{"formula": "orthorhombic Sc3AsSeS", "sg": "Imm2", "case": "-1% biaxial strain in the (001) plane", "xc": "r2SCAN", "volume [Å³/atom]": 19}
{"formula": "hexagonal GaZr4SiC2", "sg": "P-6m2", "xc": "r2SCAN", "volume [Å³/atom]": 17}
{"formula": "In3AlNAs3", "sg": "P3m1", "case": "+2.4% biaxial strain in the (0001) plane", "xc": "TM", "volume [Å³/atom]": 24}
{"formula": "cubic FeLuSrBaO6", "sg": "F-43m", "xc": "r2SCAN", "volume [Å³/atom]": 13}
{"formula": "Ni4Sn3In", "sg": "Cm", "xc": "WC", "volume [Å³/atom]": 17}
{"formula": "orthorhombic GaZn3Pt10Y2", "sg": "Amm2", "xc": "PBEsol", "volume [Å³/atom]": 16}
{"formula": "tetragonal Rh8Ru", "sg": "I4/mmm", "case": "+2% biaxial strain in the (001) plane", "xc": "PBEsol", "volume [Å³/atom]": 14}
{"formula": "rhombohedral CoLaO3", "sg": "R-3c", "expt.": "CoLaO3 (Pm-3m): volume 11.15 Å³/atom (diffraction)", "xc": "r2SCAN", "volume [Å³/atom]": 11}
{"formula": "orthorhombic TiCu2CaS4", "sg": "I222", "case": "at 3 GPa", "xc": "PBEsol", "volume [Å³/atom]": 18}
{"formula": "orthorhombic Zn3Pt2Sr", "sg": "Cmcm", "xc": "r2SCAN", "volume [Å³/atom]": 19}
{"formula": "orthorhombic CuYO3", "sg": "Pbcm", "xc": "MACE-MPA-0 (machine-learned potential)", "volume [Å³/atom]": 13}
{"formula": "Ca3In3Si2TaO14", "sg": "P321", "xc": "r2SCAN", "volume [Å³/atom]": 14}